Formula & Symmetry & Case & Theory & Calculated minimum direct band gap [eV] & measured \\
\hline
orthorhombic ordered In$_{0.5}$Al$_{0.5}$P & Pmc2$_{1}$, No. 26 & (110) facet, thickness t = 10.4 Å & HSE03 & 2.102 & In0.5Al0.5P (alloy, F-43m): smallest direct gap 2.69 eV (film, 5 K) \\
trigonal ZnGeN$_{2}$ & P3m1, No. 156 & (11$\bar{2}$0) facet, thickness t = 6.4 Å & PBE & 0.526 & bulk ZnGeN2 (Pna21): band gap 3.2 eV \\